| Formula | Space group | Case | experiment | Method | Result |
|---|---|---|---|---|---|
| orthorhombic magnesium silicon nitride | #33 | +1% isotropic strain within the (010) plane | MgSiN2 (Pna21): smallest direct gap 6.35 eV (film, optical transmittance) | PBEsol | calculated smallest direct gap 4.348 eV |
| Bi4S3Te3 | - | freestanding sheet, in-plane εxx = εyy = +2.4% | - | GLLB-SC | average electron effective mass 0.16 m0 |
| germanium-IV | - | - | Ge (Fd-3m): volume 22.63 Å³/atom (298 K, diffraction) | MACE-MPA-0 (machine-learned potential) | volume 21.7 Å³ per atom |
| Si3Sb4 | P63/m | -3% uniaxial strain along [1-100] | - | PBEsol | volume 31.0 Å³ per atom |